Computed values

lithium uranium oxide (Li4UO5) (space group I4/m, No. 87)
functional: r²SCAN+U
volume per atom: 9.9 Å³/atom

β-Zr2N2S
functional: vdW-DF3-opt2
volume per atom: 14.4 Å³/atom
experimental value: volume = 14.47 Å³/atom (diffraction)